Simulation summary

Q: What does HSEsol give for a nanosheet of Ge1 Sb2 Se2 Te2?
A: The calculated smallest direct gap is 0.749 eV.

When Pt (Fm-3m) is measured, the volume is 15.09 Å³/atom (diffraction).
Q: What does DFT (PBEsol) give for Pt?
A: The volume per atom is 15.0 Å^3/atom.

Q: What does Stillinger-Weber (force field) give for Zn2SeTe (space group Pmn21)?
A: The volume per atom is 25.6 Å^3/atom.

Task: estimate the PBE+D3(BJ) result for ordered GaTe$_{0.5}$Se$_{0.5}$ (space group P$\bar{6}$m2) (P$\bar{6}$m2 site ordering, fraction of unlike pairs = 30%).
Answer: volume per atom 27.0 Å^3/atom

Q: What does DFT (PBEsol) give for Co8 Nb1 Ti3 (space group R3m) (under biaxial strain of +3% in the (11$\bar{2}$0) plane, other dimensions fixed)?
A: The density of electronic states g(E) within roughly 0.4 eV on either side of the Fermi level is 1.555 states/eV per atom, the strain energy per atom is 32.60 meV/atom and the average in-plane normal stress (+ tensile, − compressive) is 14.47 GPa.

Q: What does HSE06@PBE give for Al3P2As (space group Imm2) (-1% uniaxial strain along [001])?
A: The calculated smallest direct gap is 2.279 eV.

Q: What does PET-OMAD-S (machine-learned potential) give for ZnPbPAs (space group I212121)?
A: The lowest zone-center optical phonon frequency (negative if imaginary) is 41.39 cm⁻¹.

Q: What does MACE-MPA-0 (machine-learned potential) give for YAlO3 (space group R32) (-1.2% uniaxial strain along [1-100])?
A: The strain energy per atom is 1.183 meV/atom and the uniaxial normal stress (compression negative) is -2.706 GPa.

Task: estimate the r2SCAN meta-GGA result for O8 Rb3 Sc1 V2 (space group P$\bar{3}$m1).
Answer: net spin moment 0.00 μB per atom

Task: estimate the PET-OMat-S (machine-learned potential) result for K3BaSe2I (space group P4/mmm) (on the lattice of K3BaSe2Br).
Answer: lowest zone-center optical phonon frequency (negative if imaginary) -32.87 cm⁻¹

Q: What does DFT (PBE) give for In1 Li1 O2 (space group R$\bar{3}$m)?
A: The arithmetic mean of the Voigt and Reuss shear moduli is 40.25 GPa, the Hill Young's modulus E$_H$ is 105.7 GPa, the stiffness matrix element C11 is 224.2 GPa, the stiffness matrix element C12 is 76.89 GPa and the stiffness matrix element C13 is 36.58 GPa.

Experimentally, BaZr0.5Sn0.5O3 (alloy, Pm-3m) has a band gap of 4.2 eV (UV-vis diffuse reflectance at room temperature).
Q: What does HSE06@PBE give for Ba2 O6 Sn1 Zr1 (space group P4/mmm)?
A: The calculated smallest direct gap is 4.287 eV.

Q: What does MACE-MPA-0+D3(BJ) (machine-learned potential) give for K2SeBr6 (space group Fm-3m) (+2% uniaxial strain along [111])?
A: The strain energy per atom is 1.037 meV/atom and the uniaxial normal stress (compression negative) is 0.502 GPa.

Q: What does DFT (PBEsol) give for Cu1 In1 (space group Imma)?
A: The density ρ is 8.624 g/cc, the mean NN distance is 2.605 Å, the a-axis lattice constant is 2.939 Å, the b-axis lattice constant is 4.408 Å, the unit-cell parameter c is 10.61 Å and the mean bond length between the Cu site and its 10 nearest neighbours is 2.794 Å.

Task: estimate the HSE06@PBE result for Nb1 O5 Ta1 (space group Pm) (+1% biaxial strain parallel to (001)).
Answer: calculated smallest direct gap 4.041 eV

Task: estimate the r2SCAN+D3(BJ) result for 312 MAX phase Ti$_3$C$_2$Ge (pressure: 4.5 GPa).
Answer: density of electronic states g(E) within roughly 0.4 eV on either side of the Fermi level 0.292 states/eV per atom